{"formula": "In2Al2Se3Te3", "case": "sheet", "xc": "PBEsol", "remark": "doubtful", "EA [eV]": 5.2}
{"formula": "SnO", "sg": "Pmn21, No. 31", "case": "2D slab, 1-layer", "xc": "rev-vdW-DF2", "EA [eV]": 3.0, "observed": "SnO (P4/nmm): electron affinity 3.8 eV (printed film about 4 nm thick, UPS)"}
{"formula": "ordered In0.5Ga0.5Se", "sg": "P-3m1, No. 164", "case": "2D slab, thickness of 3 layers", "xc": "HSE06", "remark": "doubtful", "EA [eV]": 4.3}
{"formula": "ZnCd2S2Se(100) surface", "sg": "Imm2, No. 44", "case": "t_film = 8.1 Å", "xc": "PBEsol+D3(BJ)", "EA [eV]": 4.2}
{"formula": "ceria (CeO2)", "sg": "Fm-3m", "case": "(111) surface, 12.5 Å film", "xc": "HSE06", "EA [eV]": 3.7, "observed": "CeO2 (Fm-3m): electron affinity 4 eV (from conduction band minimum versus vacuum)"}
{"formula": "GeS", "case": "2D slab", "xc": "TPSS", "EA [eV]": 3.2}
{"formula": "SnMgS2(110) surface", "sg": "P4/mmm, No. 123", "case": "t_film = 5.6 Å", "xc": "PBE", "EA [eV]": 3.0}
{"formula": "Sn3Se2Te(100) surface", "sg": "Immm, No. 71", "case": "t_film = 8.7 Å", "xc": "HSE06", "EA [eV]": 3.7}
{"formula": "zinc-blende SiGe", "sg": "F-43m", "case": "(110) surface, 11.8 Å film, hydrogen-capped", "xc": "LDA", "EA [eV]": 3.7}
{"formula": "alpha-GeSe", "case": "2D slab, 1-layer", "xc": "HSE06@PBE", "EA [eV]": 3.1, "observed": "GeSe (Pnma): electron affinity 4.27 eV (ionisation energy less the band gap)"}
{"formula": "Te2Se(100) surface", "sg": "C2, No. 5", "case": "t_film = 14.4 Å", "xc": "HSE03", "EA [eV]": 4.1}
{"formula": "cinnabar-type HgSe(10-10) surface", "sg": "P3121, No. 152", "case": "t_film = 13.5 Å", "xc": "HSE06@PBE", "EA [eV]": 4.6}
{"formula": "Al2In3P2As3(010) surface", "sg": "Cm, No. 8", "case": "t_film = 8.3 Å", "xc": "HSE06@PBE", "EA [eV]": 3.8}
{"formula": "ordered Sn0.25Si0.25Ge0.5(11-20) surface", "sg": "R3m, No. 160", "case": "H-terminated 6.2 Å slab", "xc": "r2SCAN", "EA [eV]": 3.2}
{"formula": "CrSiTe3", "sg": "R-3, No. 148", "case": "2D slab, 1-layer", "xc": "rVV10", "EA [eV]": 4.6}
{"formula": "MoS2", "case": "2D slab", "xc": "HSE06", "EA [eV]": 3.9}
{"formula": "Bi2Te3", "sg": "R-3m, No. 166", "case": "2D slab, thickness of 2 layers", "xc": "LDA", "EA [eV]": 4.8, "observed": "Bi2Te3 (R-3m): electron affinity 5.2 eV"}
{"formula": "Al2GaN3", "case": "(010) surface slab, ~14 Å thick ({110} of the parent cubic lattice), outermost Al replaced by Sc", "xc": "PBEsol", "EA [eV]": 1.9}
{"formula": "PbSnGe6S3Se5", "case": "2D slab", "xc": "HSE06", "remark": "doubtful", "EA [eV]": 3.5}
{"formula": "CuInSSe", "sg": "Cc", "case": "(010) surface, 8.1 Å film", "xc": "PBE", "EA [eV]": 4.4}
{"formula": "MgZnO2", "sg": "P3m1", "case": "(11-20) surface, 6.6 Å film", "xc": "LDA", "EA [eV]": 4.1}
{"formula": "In3PAs2(11-20) surface", "sg": "P3m1, No. 156", "case": "t_film = 6.5 Å", "xc": "PBE", "EA [eV]": 4.4}
{"formula": "TiMgO3", "case": "2D slab", "xc": "HSE06", "EA [eV]": 1.1}
{"formula": "orthorhombic SiP", "sg": "Cmc21, No. 36", "case": "2D slab, 1-layer", "xc": "PBEsol+D3", "EA [eV]": 4.0}
{"formula": "Sc3Sb3SeS2Te6", "case": "2D slab", "xc": "HSE06", "remark": "doubtful", "EA [eV]": 3.2}
{"formula": "rock-salt BaO", "sg": "Fm-3m", "case": "(001) surface, 8.4 Å film", "xc": "r2SCAN", "EA [eV]": 0.8, "observed": "BaO (Fm-3m): electron affinity 0.57 eV (powder, quoted from Tsou and Hensley)"}
{"formula": "quartz-type GeO2(0001) surface", "case": "t_film = 9.4 Å", "xc": "PBEsol", "EA [eV]": 5.0}
{"formula": "Al2Ga3AsSb4(100) surface", "sg": "Imm2, No. 44", "case": "t_film = 4.3 Å", "xc": "r2SCAN", "EA [eV]": 4.1}
{"formula": "Ge4S2SeTe", "sg": "Pm, No. 6", "case": "2D slab, 1-layer", "xc": "HSE06@PBE", "EA [eV]": 3.1}
{"formula": "wurtzite InN", "sg": "P63mc", "case": "(11-20) surface, 7.1 Å film", "xc": "HSEsol", "EA [eV]": 4.8, "observed": "InN (P63mc): electron affinity 5.7 eV"}
{"formula": "BiSbSeTe2", "case": "2D slab", "xc": "SCAN", "EA [eV]": 4.6}
{"formula": "O3-ScNaO2(11-20) surface", "case": "t_film = 9.4 Å", "xc": "RPBE", "EA [eV]": 0.7}